| Formula | Symmetry | System | lab value | Theory | Remark | Result |
|---|---|---|---|---|---|---|
| RbC2N2Br | No. 12 | biaxially strained by -2.25% in the (001) plane, cell otherwise fixed | - | evGW@r2SCAN | - | theoretical smallest direct gap 9.331 eV |
| wurtzite CdS | - | - | cohesive energy = 2.84 eV per atom (heats of formation) | AFQMC | - | cohesive energy per atom 2.879 eV per atom |
| fcc Ca | No. 225 | - | bulk modulus = 18.3 GPa (fcc) | DFT (PBEsol) | - | bulk modulus K 18 GPa |
| Zn2SeTe | Pmn21 | - | - | DFT-LDA | doubtful | hole eff. mass (directional harmonic avg.) 0.172 m_e |
| silver zinc gallium selenide AgZn2GaSe4 | No. 121 | - | - | Hartree-Fock | without LO-TO splitting | ω_max(Γ) 252 1/cm |
| ZnMnSr2O2Se2 | No. 8 | using the Sr2MnZnO2S2 cell parameters | - | DFT (PBEsol) | - | highest Γ-point phonon frequency of the simulation cell 638.2 1/cm; largest atomic spin magnetic moment 3.453 Bohr magnetons |
| Zr3C2 | R-3m | - | - | rev-vdW-DF2 | - | density of states within about 0.2 eV of the Fermi energy 0.416 states/eV per atom |
| TlTeS | No. 1 | +1.5% (001) biaxial strain | - | HSE06 hybrid DFT | - | theoretical bandgap energy 1.7 eV |
| ZrRuAuZn | Pmmm | - | - | DFT (PBEsol) | - | Hill-averaged Poisson ratio 0.362; polycrystalline longitudinal sound velocity 4.591 km/s; speed of sound (shear waves, polycrystal) 2.137 km/s; Debye temperature (elastic) 284.6 K |
| SbSeCl | No. 186 | - | - | r2SCANh | - | theoretical smallest direct gap 1.508 eV |
| TeSe2 | No. 5 | - | - | rVV10 | doubtful: it relaxed to a cell whose proportions differ from the given one's by over 8% | cell volume per atom 29 Å^3/atom |
| Li2HgSiSe3Te | Cm | - | - | r2SCAN meta-GGA | - | calculated density 4.933 g cm⁻³; average distance from each atom to its closest neighbor 2.425 angstrom; a 8.403 angstrom; unit-cell edge length b 8.262 angstrom; lattice constant c 7.168 angstrom; β (conventional cell) 124.8 degrees |
| magnesium zinc telluride MgZnTe2 | No. 115 | +1.2% uniaxial strain parallel to [001] | - | HSE06 hybrid DFT | - | theoretical smallest direct gap 2.471 eV |
| TaPt | P4/mmm | - | - | DFT (PBEsol) | - | elastic stiffness coefficient c13 191.6 GPa; elastic stiffness coefficient c33 465.0 GPa; elastic stiffness coefficient c44 169.9 GPa; Drude ħω_p (rms average over x, y and z) 6.575 eV; unscreened plasma energy in the basal plane 6.733 eV; Drude plasma frequency for light polarized along c 6.247 eV |
| CuAlTe2 | I-42d | +3% biaxial strain in the (100) plane | - | MACE-MPA-0+D3(BJ) (machine-learned potential) | - | cell volume per atom 28 Å^3/atom |
| magnesium yttrium fluoride MgY2F8 | No. 12 | -1.5% uniaxial strain parallel to [010] | - | DFT-LDA | - | elastic strain energy 1.791 meV/atom; uniaxial tensile stress (negative in compression) -3.079 GPa |
| MoIr5 intermetallic | No. 65 | under 12 GPa | - | r2SCAN meta-GGA | - | longest Ir–neighbour distance in the first coordination sphere 2.787 angstrom; volume strain ε_V -3.045 % |
| Mo2Si3C5 | No. 160 | +2% (0001) biaxial strain | - | HSE06 hybrid DFT | - | cell volume per atom 11 Å^3/atom |
| cinnabar CdTe | No. 152 | - | CdTe (F-43m): highest zone-centre phonon = 141 cm⁻¹ (Raman scattering) | PET-MAD-S 1.6 (machine-learned potential) | without LO-TO splitting | ω_max(Γ) 159 1/cm |
| Al3B2P3As2 | No. 160 | - | - | MACE-MPA-0 (machine-learned potential) | - | lowest optical phonon frequency at Γ (imaginary shown as negative) 64.45 1/cm |
| Na2LiRhH6 | P-3m1 | - | - | r2SCAN meta-GGA | - | average electronic part of the relative permittivity 3.008; static refractive index n(0) averaged over directions 1.734; optical birefringence (extraordinary minus ordinary) 0.020 |
| manganese mercury chloride MnHgCl2 | No. 12 | +2.4% (010) biaxial strain | - | SevenNet-0 (machine-learned potential) | doubtful: it relaxed to a cell whose proportions differ from the given one's by over 8% | highest Γ-point phonon frequency of the simulation cell 234.5 1/cm; elastic strain energy 1.915 meV/atom; average of the two in-plane principal stresses (tension taken as positive) 0.369 GPa |
| zirconium nitride Zr2N | No. 141 | +1.5% (001) biaxial strain | - | PET-OMat-S (machine-learned potential) | - | elastic strain energy 7.371 meV/atom; average of the two in-plane principal stresses (tension taken as positive) 4.598 GPa |
| Au4Ca2Ba2As3P | No. 8 | under 1 GPa | - | DFT (PBEsol) | - | cell volume per atom 23 Å^3/atom |
| TaMoVCrC2 | P4mm | +1% uniaxial strain along [110] | - | MS-PBEl | - | cell volume per atom 12 Å^3/atom |
| AgH2N | No. 113 | - | - | rVV10 | - | cell volume per atom 10 Å^3/atom |
| LaCuS2 | R-3m | - | - | HSE06 hybrid DFT | doubtful: it includes the strain energy of another functional's geometry | formation enthalpy -1.6 eV per atom |
| PdNiSn4 intermetallic | No. 166 | - | - | r2SCAN+rVV10 | - | formation enthalpy -0.3 eV per atom |
| Na3In3SeS5 | P31m | at 0.5 GPa | - | r2SCAN meta-GGA | without LO-TO splitting | ω_max(Γ) 285 1/cm |
| Sc2O2Se | No. 164 | - | - | HSE06 hybrid DFT | - | bulk modulus K 138 GPa |
| L11 PtCu | R-3m | at 6 GPa | - | rev-vdW-DF2 | without LO-TO splitting | ω_max(Γ) 247 1/cm |
| CaAt2 | P-3m1 | - | - | PET-MAD-S 1.6+D3(BJ) (machine-learned potential) | - | cell volume per atom 42 Å^3/atom |